DFT results

Crystal & Symmetry & System & Functional & Remark & Result & measured \\
\hline
antiperovskite Ca3SnO & Pm-3m & - & r²SCAN & - & atomic volume 22.4 Å^3/atom & volume 22.59 Å³/atom (diffraction) \\
La4Ni3O10 & I4/mmm & +1.6% biaxial strain in the (001) plane & GGA-PBEsol & - & lattice parameter a 3.855 angstrom; unit-cell parameter c 27.12 angstrom; theoretical density 7.348 g/cm3; mean distance to the closest neighbouring atom 2.066 angstrom; shortest La–neighbor distance in the first coordination shell 2.357 angstrom; maximum first-shell La–neighbour separation r$_{max}$ 2.769 angstrom & unstrained La4Ni3O10 (Fmmm): density 7.16 g/cm³ (powder, 298 K, from literature cell parameters, X-ray density); unstrained La4Ni3O10 (I4/mmm): a = 3.843, c = 27.942 Å (single crystal, 301.15 K, single-crystal X-ray diffraction) \\
Ta$_3$SbO$_{10}$ & P4mm & - & GGA-PBEsol & doubtful & calculated E$_{gap}$ 1.59 eV & - \\
CsRbH2 & R-3m & - & PET-OMat-S (machine-learned potential) & - & atomic volume 30.4 Å^3/atom & - \\
SiO$_2$ & P6$_2$22 & -1.5% isotropic strain within the (10-10) plane & non-SCC DFTB (tight binding) & - & strain energy E$_s$ 3.979 meV atom⁻¹; mean biaxial stress (tension positive) -3.277 GPa & - \\
ordered Sc$_{0.25}$Al$_{0.75}$N & P3m1 & - & GGA-PBE & - & calculated E$_{gap}$ 3.01 eV & - \\
ordered Mg$_{0.5}$Zn$_{0.5}$La$_3$ & P4/mmm & - & GGA-PBEsol & - & formation energy -0.04 eV atom⁻¹ & - \\
Sr$_2$ZrSnO$_6$ & P4/mcc & - & GGA-PBE & - & theoretical density 5.732 g/cm3; mean distance to the closest neighbouring atom 2.194 angstrom; lattice parameter a 5.769 angstrom; unit-cell parameter c 8.375 angstrom & - \\
Zn$_3$HgSTe$_3$ & P3m1 & - & GGA-PBEsol & - & formation energy -0.35 eV atom⁻¹ & - \\
tetragonal PbTiO$_3$ & - & ε_[110] = +0.8%, uniaxial & GGA-PBEsol & - & lattice parameter a 3.892 angstrom; unit-cell parameter c 4.141 angstrom; theoretical density 8.021 g/cm3; mean distance to the closest neighbouring atom 2.004 angstrom; shortest Ti–neighbor distance in the first coordination shell 1.780 angstrom; maximum first-shell Ti–neighbour separation r$_{max}$ 1.972 angstrom & unstrained PbTiO3 (P4mm): density 7.9 g/cm³ (single crystal); unstrained PbTiO3 (tetragonal perovskite, P4mm): a = 3.902, c = 4.156 Å (single crystal, 298 K, neutron diffraction) \\
L21 MnCo$_2$Si & - & - & r²SCAN & - & total magnetic moment per atom 1.25 μB per atom & saturation moment per atom 1.268 μB (L2_1 full Heusler, 4 K, neutron diffraction) \\
TaNbN2 & P-6m2 & - & GGA-PBE & - & lowest optical phonon frequency at Γ (imaginary shown as negative) 175.5 1/cm & - \\
vacancy-ordered double perovskite K$_2$SnCl$_6$ & Fm-3m & - & GGA-PBE & - & atomic volume 29.8 Å^3/atom & volume 27.64 Å³/atom (diffraction) \\
MgTe & F-43m & - & GGA-PBEsol & - & atomic volume 33.4 Å^3/atom & MgTe (P63mc): volume 33.00 Å³/atom (diffraction) \\
HfW$_3$Mo$_2$N$_6$ & P-3m1 & at 16 GPa & GGA-PBEsol & - & volume change -3.894 % & - \\
RbPbI$_2$Br & P4/mmm & at 1.5 GPa & r²SCAN+D3(BJ) & - & calculated E$_{gap}$ 1.44 eV & - \\